First-principles data

DFT-r2SCAN run on V5Ru2Fe in #139, -1% uniaxial deformation along [001] finished: volume per atom = 12.7 Å³/atom
DFT-PBEsol run on Nb2GaAl3 in #166 finished: volume per atom = 15.4 Å³/atom
MACE-MPA-0 (machine-learned potential) run on Mg2Zn2S3Se in #35 finished: volume per atom = 22.6 Å³/atom
DFT-r2SCAN run on In2Ga3P4As in #8 finished: volume per atom = 22.8 Å³/atom
DFT-HSE06 run on Ru7Co in #225, -0.8% (001) biaxial strain finished: volume per atom = 12.8 Å³/atom
DFT-PBEsol run on La3Y3P2As4 in #5, +3% uniaxial deformation along [010] finished: volume per atom = 25.8 Å³/atom
DFT-PBEsol run on K2PtBr6 in #128, +2.25% (001) biaxial strain finished: volume per atom = 30.2 Å³/atom; vs observed: unstrained K2PtBr6 (Fm-3m): volume = 30.80 Å³/atom (diffraction)
MACE-MPA-0 (machine-learned potential) run on La2NiCuSi4 in Amm2 finished: volume per atom = 18.5 Å³/atom
r2SCAN+D3(BJ) run on Bi5SbS4Te5 in #156 finished: volume per atom = 30.4 Å³/atom
r2SCAN+rVV10 run on 4H-SnS2 in #186 finished: volume per atom = 23.1 Å³/atom
rVV10 run on C9F5N in P-1 finished: volume per atom = 12.9 Å³/atom
BLYP run on MgFeC2O6 in #148 finished: volume per atom = 10.0 Å³/atom